Calculated properties

We ran PET-OMAD-S (machine-learned potential) on wurtzite GaP [P63mc, No. 186] and found that its mean atomic volume is 20.1 A^3/atom. When GaP (F-43m) is measured, the volume is 20.24 Å³/atom (diffraction).
When Cu2ZnSnS4 (copper zinc tin sulfide) [I-4, No. 82] (-1.6% (001) biaxial strain) is calculated with PBEsol, the E(ε) − E(0) is 2.893 meV/atom and the mean in-plane stress σ∥ (positive = tensile) is -1.418 GPa.
We ran PBEsol on ferroelectric LiNbO3 [R3c, No. 161] and found that its total energy with respect to the R-3c structure is -26.47 meV/atom.
We ran PBE on the Pt-Ni-Cu compound Pt2NiCu3 [P-3m1, No. 164] and found that its lattice parameter a is 2.691 Å, its unit cell dimension c is 12.73 Å, its ρ_calc is 13.30 g/cc and its average distance from each atom to its closest neighbor is 2.597 Å.
When Te2MoO9 [P4/mmm, No. 123] (with the lattice vectors of W2MoO9) is calculated with PBEsol+U, the density of electronic states g(E) within roughly 0.4 eV on either side of the Fermi level is 0.182 states/eV per atom.
When Mn2NiO3 (manganese nickel oxide) [P-3m1, No. 164] (under uniaxial strain of -2.4% in the [0001] direction) is calculated with CHGNet 0.3.0 (machine-learned potential), the mean atomic volume is 10.7 A^3/atom.
When a two-dimensional crystal of GaTe (gallium telluride) is calculated with PBE0@PBE, the calculated Eg^dir is 2.749 eV.
When Na4Sb3Br3 [Cm] is calculated with PBEsol+D3(BJ), the mean atomic volume is 29.6 A^3/atom.
When the Pt-Zn-Tl-Sn compound Pt3Zn3TlSn [Amm2, No. 38] is calculated with PBEsol (remark: doubtful: it includes the strain energy of another functional's geometry), the formation energy is -0.17 eV atom⁻¹.
We ran PET-OMat-S+D3(BJ) (machine-learned potential) on Al2O3 (aluminum oxide) [R-3, No. 148] and found that its mean atomic volume is 9.0 A^3/atom. Measurements on Al2O3 (R-3c) find a volume of 8.47 Å³/atom (diffraction).
When Li5SbO5 [C2/m] (+1.5% uniaxial strain along [001]) is calculated with HSE06@PBE, the calculated Eg^dir is 5.072 eV.
When SnPtTe4 (tin platinum telluride) [P2/m, No. 10] (uniaxial [010] strain of +2%, laterally clamped) is calculated with PBE+D3(BJ), the average distance from each atom to its closest neighbor is 2.782 Å, the shortest Sn–neighbor distance in the first coordination shell is 2.968 Å and the maximum distance from Sn to its first-shell neighbors is 3.014 Å.
We ran PBE0@PBE on GeSi3 [P3m1, No. 156] and found that its calculated Eg is 1.39 eV.
We ran HSE06@PBE on trirutile-type MgTa2O6 and found that its calculated Eg is 4.80 eV. As measured, it has an optical gap of 4.28 eV (at an unstated temperature, from the absorption edge in transmission, on a single crystal).
When CrO [P42/mmc] (+0.8% biaxial strain in the (001) plane) is calculated with PBEsol, the maximum local spin moment is 3.040 Bohr magnetons, the E(ε) − E(0) is 0.297 meV/atom and the mean in-plane stress σ∥ (positive = tensile) is 0.800 GPa.
We ran PBEsol on CsVMo2O8 (cesium vanadium molybdenum oxide) [P-3m1, No. 164] (P = 2 GPa) and found that its dilatation ΔV/V is -6.252 %.
We ran SevenNet-l3i5 (machine-learned potential) on TiVMn2B2 [Fmm2] and found that its frequency of the lowest Γ-point optical mode (negative values denote imaginary frequencies) is -150.3 1/cm.
When Mg3ZnS4 (magnesium zinc sulfide) [P3m1, No. 156] is calculated with PW91, the mean atomic volume is 22.6 A^3/atom.
When Sr2HfZrO6 (strontium hafnium zirconium oxide) [P4/mbm, No. 127] is calculated with PBE, the lattice parameter a is 5.797 Å, the unit cell dimension c is 8.365 Å, the ρ_calc is 6.391 g/cc, the average distance from each atom to its closest neighbor is 2.199 Å, the shortest Hf–neighbor distance in the first coordination shell is 2.080 Å and the maximum distance from Hf to its first-shell neighbors is 2.091 Å.
When Zr2AlC MAX phase [P63/mmc] is calculated with r2SCAN, the density of electronic states g(E) within roughly 0.2 eV on either side of the Fermi level is 0.314 states/eV per atom.
We ran PBEsol on CsMn2P2 [I4/mmm] (-2.25% biaxial strain in the (110) plane) and found that its density of electronic states g(E) within roughly 0.2 eV on either side of the Fermi level is 0.664 states/eV per atom, its spin polarisation near the Fermi level is -67.48 % and its maximum local spin moment is 1.797 Bohr magnetons. In the lab, CsMn2P2 (I4/mmm) shows an ordered moment of 2.94 μB (for Mn, at 3.5 K, by neutron diffraction, on a powder).
When AlIn2GaO6 [R3] is calculated with PBEsol, the hole eff. mass (directional harmonic avg.) is 1.864 m0.
We ran PET-MAD-S 1.6+D3(BJ) (machine-learned potential) on Sb2Se2Te [R3m, No. 160] (+1% (0001) biaxial strain) and found that its mean atomic volume is 29.2 A^3/atom. Experimentally, unstrained Sb2Se2Te (R3m) has a volume of 28.79 Å³/atom (diffraction).
When In2NP [Pmn21, No. 31] is calculated with PBE+D3(BJ), the frequency of the lowest Γ-point optical mode (negative values denote imaginary frequencies) is 41.46 1/cm.